{"formula": "chalcopyrite CuSe2Tl", "xc": "HSE06 hybrid DFT", "volume per atom [Å³/atom]": 25.8, "lab value": "volume 24.81 Å³/atom (diffraction)"}
{"formula": "rock-salt praseodymium monoarsenide", "xc": "vdW-DF2", "volume per atom [Å³/atom]": 30.4, "lab value": "volume 26.96 Å³/atom (diffraction)"}
{"formula": "tetragonal AGS", "xc": "vdW-DF-cx", "volume per atom [Å³/atom]": 21.2, "lab value": "volume 21.15 Å³/atom (diffraction)"}
{"formula": "titanic chloride", "sg": "P21/c, no. 14", "xc": "r2SCAN-L", "volume per atom [Å³/atom]": 30.6, "lab value": "volume 29.62 Å³/atom (150 K, diffraction)"}
{"formula": "inverse Heusler CoFe2Si", "sg": "F-43m, no. 216", "xc": "revPBE", "volume per atom [Å³/atom]": 11.2}
{"formula": "niggliite (PtSn)", "xc": "rVV10", "volume per atom [Å³/atom]": 21.6, "lab value": "volume 19.81 Å³/atom (diffraction)"}
{"formula": "geversite (platinum diantimonide)", "xc": "rev-vdW-DF2", "volume per atom [Å³/atom]": 23.2, "lab value": "volume 22.28 Å³/atom (diffraction)"}
{"formula": "lacunar spinel AlS8V4", "sg": "F-43m, no. 216", "xc": "r2SCAN0", "volume per atom [Å³/atom]": 18.7}
{"formula": "niobium iron antimonide half-Heusler", "xc": "OFR2", "volume per atom [Å³/atom]": 17.2}
{"formula": "InNaTe2", "sg": "I4/mcm, no. 140", "xc": "BEEF-vdW", "volume per atom [Å³/atom]": 32.8, "lab value": "volume 31.53 Å³/atom (diffraction)"}
{"formula": "C15 LaRu2", "sg": "Fd-3m", "xc": "PBE0", "volume per atom [Å³/atom]": 18.6, "lab value": "volume 19.49 Å³/atom (diffraction)"}
{"formula": "tetragonal dimanganese antimonide", "sg": "P4/nmm, no. 129", "xc": "r2SCANh", "volume per atom [Å³/atom]": 19.8, "lab value": "volume 18.17 Å³/atom (diffraction)"}
{"formula": "LaCu2", "sg": "P6/mmm", "xc": "MACE-MPA-0 (a learned potential that was trained on PBE), at its own relaxed structure and not DFT's", "volume per atom [Å³/atom]": 21.1, "lab value": "volume 20.81 Å³/atom (diffraction)"}
{"formula": "powellite (calcium molybdenum oxide)", "xc": "r2SCAN meta-GGA", "volume per atom [Å³/atom]": 13.0, "lab value": "volume 12.99 Å³/atom (298 K, diffraction)"}
{"formula": "demicheleite-(Cl) (bismuth thiochloride)", "xc": "BLYP", "remark": "it relaxed far from the starting structure", "volume per atom [Å³/atom]": 36.7, "lab value": "volume 25.79 Å³/atom (diffraction)"}
{"formula": "TbB2", "sg": "P6/mmm", "xc": "GGA-PBE", "volume per atom [Å³/atom]": 12.3, "lab value": "volume 12.20 Å³/atom (diffraction)"}
{"formula": "Cs2ZnGe3S8", "sg": "P21/c", "xc": "PBE+D3", "remark": "it relaxed far from the starting structure", "volume per atom [Å³/atom]": 27.3, "lab value": "volume 27.55 Å³/atom (293 K, diffraction)"}
{"formula": "Lu5Si3", "sg": "P63/mcm, no. 193", "xc": "DFT-LDA", "volume per atom [Å³/atom]": 20.9, "lab value": "volume 22.35 Å³/atom (diffraction)"}
{"formula": "bertrandite Be4H2O9Si2", "xc": "RPBE", "volume per atom [Å³/atom]": 9.6, "lab value": "volume 8.94 Å³/atom (diffraction)"}
{"formula": "CoTiO3", "sg": "R-3", "xc": "optB86b-vdW", "volume per atom [Å³/atom]": 10.1, "lab value": "volume 10.31 Å³/atom (diffraction)"}
{"formula": "PbFCl-type barium fluoride chloride", "xc": "vdW-DF3-opt2", "volume per atom [Å³/atom]": 22.9, "lab value": "volume 23.25 Å³/atom (diffraction)"}
{"formula": "Dy4GaS9Sb", "sg": "Aea2, no. 41", "xc": "GGA-PBE", "volume per atom [Å³/atom]": 22.2, "lab value": "volume 21.73 Å³/atom (293 K, diffraction)"}
{"formula": "orthorhombic praseodymium scandium oxide", "xc": "r2SCAN0", "volume per atom [Å³/atom]": 13.0, "lab value": "volume 13.01 Å³/atom (298 K, diffraction)"}
{"formula": "rock-salt uranium(III) nitride", "xc": "r2SCAN-L", "volume per atom [Å³/atom]": 14.9, "lab value": "volume 14.62 Å³/atom (diffraction)"}
{"formula": "C15 NbCo2", "sg": "Fd-3m", "xc": "r2SCAN+D4", "volume per atom [Å³/atom]": 12.9, "lab value": "volume 12.95 Å³/atom (diffraction)"}
{"formula": "Ag8S6Si", "sg": "Pna21, no. 33", "xc": "PBE+D3", "remark": "it relaxed far from the starting structure", "volume per atom [Å³/atom]": 19.1, "lab value": "volume 19.59 Å³/atom (diffraction)"}
{"formula": "Cs3Sb2I9", "sg": "P-3m1", "xc": "BEEF-vdW", "volume per atom [Å³/atom]": 51.2, "lab value": "volume 46.04 Å³/atom (diffraction)"}
{"formula": "anti-NiAs-type chromium(I) hydride", "xc": "HSE06 hybrid DFT", "volume per atom [Å³/atom]": 8.8}
{"formula": "black orthorhombic caesium lead iodide", "xc": "AM05", "volume per atom [Å³/atom]": 48.7, "lab value": "volume 47.46 Å³/atom (295 K, diffraction)"}
{"formula": "α-manganese monoarsenide", "xc": "HSE06 hybrid DFT", "volume per atom [Å³/atom]": 18.7, "lab value": "MnAs (Pnma): volume 16.73 Å³/atom (diffraction)"}
{"formula": "EuIrGe3", "sg": "I4mm", "xc": "vdW-DF-cx", "volume per atom [Å³/atom]": 19.4}
{"formula": "Fe2Mo3O8", "sg": "P63mc, no. 186", "xc": "vdW-DF3-opt2", "volume per atom [Å³/atom]": 10.9, "lab value": "volume 11.20 Å³/atom (diffraction)"}